DFT results

## zinc-blende CdS (F-43m)
DFT-PBE results
bulk modulus: 54 GPa
expt.: CdS (wurtzite, P63mc): bulk modulus = 62.6 GPa

## Ni2Ru2SiGe3 (Pm)
PET-OMat-S (machine-learned potential) results
bulk modulus: 164 GPa

## SiGe (P3m1)
MACE-MPA-0 (machine-learned potential) results
bulk modulus: 79 GPa

## Ir2PtRuSi4 (Pm)
MACE-MPA-0 (machine-learned potential) results
bulk modulus: 197 GPa

## In2CTe (R-3m)
PET-OMAD-S (machine-learned potential) results
bulk modulus: 80 GPa

## AlInP2 (P-4m2)
PET-OMat-S (machine-learned potential) results
bulk modulus: 71 GPa

## MgZn2O3 (P3m1), on the lattice of CdZn2O3
MACE-MPA-0 (machine-learned potential) results
bulk modulus: 65 GPa

## Pt2GeSi (P4mm)
PET-OMat-S (machine-learned potential) results
bulk modulus: 155 GPa

## NbLa2CaO6 (P2_1/c)
MACE-MPA-0 (machine-learned potential) results
bulk modulus: 128 GPa

## AlFeLa2O6 (P4/mmm)
CHGNet 0.3.0 (machine-learned potential) results
bulk modulus: 173 GPa

## HgZnS2 (P3m1)
PET-OMAD-S+D3(BJ) (machine-learned potential) results
bulk modulus: 70 GPa

## Bi2ZrCu2 (P-3m1)
PET-OMAD-S (machine-learned potential) results
bulk modulus: 42 GPa

## chromium(II) selenide (Fm-3m), pressure: 3 GPa
DFT-PBEsol results
bulk modulus: 87 GPa

## SnCdSeTe (P3m1)
PET-OMAD-S (machine-learned potential) results
bulk modulus: 33 GPa

## Cu2C (Pnnm)
PET-MAD-S 1.6 (machine-learned potential) results
remark: doubtful: it relaxed to a cell whose proportions differ from the given one's by over 8%
bulk modulus: 168 GPa

## potassium (Fm-3m)
DFT-PBEsol results
bulk modulus: 4 GPa
expt.: K (phase not stated): bulk modulus = 3.2 GPa (measurement temperature between 1 and 300 K)

## AlGa2PAs2 (Imm2)
DFT-PBEsol results
bulk modulus: 76 GPa

## RbI (Pm-3m), on the lattice of CsI
DFT-PBE results
bulk modulus: 6 GPa
expt.: unstrained RbI (Fm-3m): bulk modulus = 11 GPa (295 K, average of room-temperature measurements in Landolt-Börnstein)

## Pb2NCl (R-3m)
DFT (LDA) results
bulk modulus: 68 GPa

## TiNiSi4 (R-3m)
PET-OMat-S (machine-learned potential) results
bulk modulus: 121 GPa

## In2TeSe (R3m)
PBE+D3 results
bulk modulus: 25 GPa

## B2Al4AsPSb4 (P3m1)
DFT-PBE results
bulk modulus: 66 GPa

## HgCdSe2 (P-4m2)
DFT-r2SCAN results
bulk modulus: 51 GPa

## LaGdO3 (P3m1)
SevenNet-0 (machine-learned potential) results
bulk modulus: 117 GPa